crystal; symmetry; system; functional; remark; result; lab value
W7Ta; P-4m2; -; r²SCAN; doubtful: it includes the strain energy of another functional's geometry; enthalpy of formation 0.08 eV atom⁻¹; -
As1 P1 Ta2; Imm2; -; GGA-PBEsol; -; d_max from Ta to its first coordination shell 2.597 angstrom; -
rubidium lithium tantalum oxide (RbLiTa₂O₆); Pmm2; at the lattice parameters of KLiTa₂O₆; r²SCAN+rVV10; -; calculated band gap 2.62 eV; -
barium zirconium titanium oxide (Ba₂ZrTiO₆); P4/mmm; -0.8% (100) biaxial strain; r²SCAN; -; calculated smallest direct gap 2.837 eV; -
Cd3 Mg1 S2 Se2; Cm; -; HSE06@PBE; -; calculated band gap 2.06 eV; -
zinc telluride (ZnTe); P6₄22; -; HSE06@PBE; -; calculated band gap 0.99 eV; ZnTe (F-43m): band gap 2.3 eV (300 K)
As1 Cs1 O2; P6₃/mmc; -; MACE-MPA-0 (machine-learned potential); -; lowest zone-centre optic mode frequency (negative when imaginary) -240.7 cm^-1; -
copper indium gallium oxide (Cu₄InGa₃O₈); P3̄m1; +1% (101̄0) biaxial strain; GGA-PBEsol; -; average volume per atom 11.7 Å³ per atom; -
Ca1 K2 O4 Si1; I4̄2m; -; r²SCAN+rVV10; doubtful: it includes the strain energy of another functional's geometry; enthalpy of formation -2.59 eV atom⁻¹; -
HfSiO4; P21; -; MACE-MPA-0 (machine-learned potential); -; average volume per atom 10.4 Å³ per atom; HfSiO4 (I41/amd): volume 10.73 Å³/atom (diffraction)
gallium aluminum nitride (GaAlN₂); P3m1; -1% (0001) biaxial strain; GGA-PBE; -; average volume per atom 11.0 Å³ per atom; -
AlTaO4; P-4m2; -; GGA-PBEsol; -; "lowest zone-centre optic mode frequency (negative when imaginary) -59.78 cm^-1; mean high-frequency relative permittivity 5.427"; -
Ge1 Mo1 Si7 W3; I4mm; -; SevenNet-0 (machine-learned potential); without LO-TO splitting; highest phonon wavenumber at q = 0 (without LO–TO splitting) 336 cm^-1; -
Ce3ZrO8; P4/mmm; -; GGA-PBEsol; -; enthalpy of formation -3.52 eV atom⁻¹; -
Mo1 Se2 Te2 W1; P3m1; -; PBE+rVV10L; -; average volume per atom 23.0 Å³ per atom; -
TiSi3O8; Cmmm; -; PW91; doubtful; electron band mass 1.93 m_e; -
MgSc2GeO6; P21/c; at 15 GPa; r²SCAN+D3(BJ); -; electron band mass 1.97 m_e; -
Sb2 Se2 Te1; R3̄m; -; LDA (VWN); doubtful: the gap is so narrow that the bands may be crossed or inverted; calculated band gap 0.06 eV; -
rubidium magnesium nickel fluoride (Rb₂MgNiF₆); R3̄m; -; PBE+U; -; "lattice parameter along the a axis 5.961 angstrom; lattice constant c 29.32 angstrom"; -
intermetallic Zn₂HgSn; Cm; -; GGA-PBEsol; -; average distance from the Zn site to its 12 nearest neighbors 3.016 angstrom; -
MgCdZn3S5; R3m; -; MACE-MPA-0+D3(BJ) (machine-learned potential); -; enthalpy of formation -0.94 eV atom⁻¹; -
tantalum aluminum carbide (Ta₅Al₂C₃); R3̄m; -; GGA-PBEsol; -; average volume per atom 13.5 Å³ per atom; -
AlInN2; R-3m; -; RPBE; -; enthalpy of formation -0.12 eV atom⁻¹; -
cubic ScPb₂TaO₆; -; -; GGA-PBE; doubtful: it includes the strain energy of another functional's geometry; structural energy difference relative to the P4/mmm form -24.10 meV atom⁻¹; -
C2 Si1 Sn1; P3m1; ordered, space group P3m1, 12% unlike pairs; HSE06@PBE; -; calculated band gap 1.80 eV; -
S2 Si1; P6₂22; -; GGA-PBEsol; -; "density 1.960 g/cc; average distance from each atom to its closest neighbor 2.143 angstrom; lattice parameter along the a axis 6.263 angstrom; lattice constant c 6.899 angstrom; average distance from the S site to its 2 nearest neighbors 2.143 angstrom"; S2 Si1 (orthorhombic, Ibam): density 2.02 g/cm³
intermetallic NiHf₂; Fm3̄m; -; GGA-PBEsol; -; lowest zone-centre optic mode frequency (negative when imaginary) 151.0 cm^-1; -
neodymium iron boride (NdFe₃B₄); Pm; -; MACE-MPA-0 (machine-learned potential); -; incompressibility 141 GPa; -
Cd1 O3 P1; R3; -; mBJ; -; electron band mass 0.92 m_e; -
Sc3In2N5; I4/mmm; +1% biaxial strain in the (001) plane; RPBE; -; calculated band gap 0.56 eV; -
Pt1 S1 Se1; P3̄m1; -; PBE+D3(BJ); -; average volume per atom 18.4 Å³ per atom; -
N8 Si3 Ti3; P6̄; -; HSE06; -; calculated band gap 3.03 eV; -